HgGaCl4 (space group P-1) (P = 1 GPa) was studied in rev-vdW-DF2, where its calculated band gap equals 2.60 eV.
Within PET-OMAD-S (machine-learned potential), Ga6AlAsSb6 (space group R3m) (+2% biaxial strain in the (0001) plane) is found to have an energy relative to the unstrained cell of 7.322 meV/atom and a mean in-plane stress, positive in tension of 2.025 GPa.
Ag6AsPS8 (space group Pm) was studied in PBE0, where its calculated smallest direct gap equals 2.535 eV.
GaBN2 (space group P-4m2) ([110] axis strained by +2%, remaining dimensions unchanged) was studied in SCAN (remark: doubtful: the result may have an error that comes from the set-up or the analysis), where its mean electron mass equals 0.45 electron masses.
Within PET-OMat-S+D3(BJ) (machine-learned potential), Hf4Ni4TlInSb2 (space group I-4) is found to have an energy of formation of -0.52 eV per atom.
Within r2SCAN+D3(BJ), Hf5Se9Te (space group P3m1) (+1% biaxial strain in the (0001) plane) is found to have a volume of 26.0 Å³ per atom.
Within DFT (PBEsol), Ti5W3CN3 (space group Imm2) (P = 4 GPa) is found to have a density of states within about 0.4 eV of the Fermi level of 0.597 states/eV per atom.
Experiment gives Li2In2SiS6 (Cc) a = 12.074, b = 7.022, c = 12.08 Å (single crystal, 296 K, single-crystal diffraction, on the paper's own axes) and a density of 3.203 g/cm³ (monoclinic, from X-ray cell). Li2In2SiS6 (space group Cc) was studied in HSE06 hybrid DFT, where its lattice constant a equals 12.18 Å, its lattice constant b equals 7.101 Å, its lattice constant c equals 12.16 Å, its density equals 3.117 g/cm³, its mean distance to the nearest neighbour equals 2.316 Å and its β of the conventional cell equals 110.0 °.
As measured, MnO (Fm-3m) at ambient pressure has an ordered moment of 4.79 μB (for Mn). Within DFT (PBEsol), MnO (space group Cm) (P = 4 GPa) is found to have a largest spin moment on one atom of 3.960 μB.
Within MACE-MPA-0 (machine-learned potential), W5AlN6 (space group P3m1) is found to have an energy of formation of -0.34 eV per atom.
Measurements on MnPtSn (F-43m) find an ordered moment of 3.52 μB (cubic half-Heusler, for Mn, 2 K, powder neutron diffraction). half-Heusler MnPtSn (space group F-43m) was studied in HSE03, where its density of states within about 0.2 eV of the Fermi level equals 0.463 states/eV per atom, its spin polarisation near the Fermi level equals -20.96 % and its largest spin moment on one atom equals 4.330 μB.
V4Mo3Os2 (space group P-3m1) (at 8 GPa) was studied in PET-OMat-S (machine-learned potential), where its volume equals 13.9 Å³ per atom.
Mn3Sn (space group P6_3/mmc) was studied in r2SCAN meta-GGA (remark: doubtful), where its volume equals 16.5 Å³ per atom.
Within HSE06 hybrid DFT, Fr3KBr4 (space group Cmmm) is found to have a lattice constant a of 10.36 Å, a lattice constant b of 14.61 Å, a lattice constant c of 5.159 Å, a density of 4.372 g/cm³, a mean distance to the nearest neighbour of 3.580 Å and a shortest distance from K to its first shell of neighbours of 3.494 Å.
HfCr4Ga3 (space group P4/mmm) was studied in PET-OMat-S (machine-learned potential), where its lowest optical phonon at the zone centre (negative if imaginary) equals 77.77 cm⁻¹.
Within r2SCAN meta-GGA, MgHf2C (space group R3m) is found to have a density of states within about 0.2 eV of the Fermi level of 0.571 states/eV per atom, a mean Fermi velocity of 3.760 10⁵ m/s, a shear modulus (Hill average) of 35.98 GPa, a Young's modulus (Hill average) of 96.78 GPa, an elastic constant C11 of 234.4 GPa and an elastic constant C12 of 81.00 GPa.
Within MS2, ScPd2Li (space group Fm-3m) is found to have a density of states within about 0.2 eV of the Fermi level of 0.504 states/eV per atom and a mean Fermi velocity of 5.267 10⁵ m/s.
Ti3S5Te (space group P31m) was studied in rev-vdW-DF2, where its calculated band gap equals 0.00 eV.
Within WC, D019 Co3Pt (space group P6_3/mmc) (↑↑ spin arrangement) is found to have a net moment of 1.43 μB per atom.
Within r2SCAN+D3(BJ), PbBr4 (space group C2/c) (at 8 GPa) is found to have a calculated band gap of 0.90 eV.
Within DFT (PBEsol), MnCo4Pd (space group P3m1) (remark: doubtful) is found to have a density of states within about 0.2 eV of the Fermi level of 1.136 states/eV per atom, a spin polarisation near the Fermi level of -14.60 %, a largest spin moment on one atom of 1.674 μB, a magnetocrystalline anisotropy (positive for an easy axis) of 0.007 meV/atom, a magnetocrystalline anisotropy per volume (positive for an easy axis) of 0.105 MJ/m³ and an orbital moment of the most magnetic element of 0.069 μB.
Fe7Pb (space group I4/mmm) was studied in HSE03, where its density of states within about 0.2 eV of the Fermi level equals 0.462 states/eV per atom, its spin polarisation near the Fermi level equals -48.96 % and its largest spin moment on one atom equals 2.997 μB.
Within PBEsol+D3(BJ), LiAlSiGeO6 (space group P2) (+0.5% biaxial strain parallel to (010)) is found to have a calculated band gap of 4.40 eV.
TiCuAl (space group Imma) was studied in PBEsol+DMFT, where its largest lasting moment of a d shell in the paramagnet equals 0.547 μB, its largest instantaneous moment of a d shell equals 1.722 μB and its mass enhancement of the quasiparticles equals 1.429.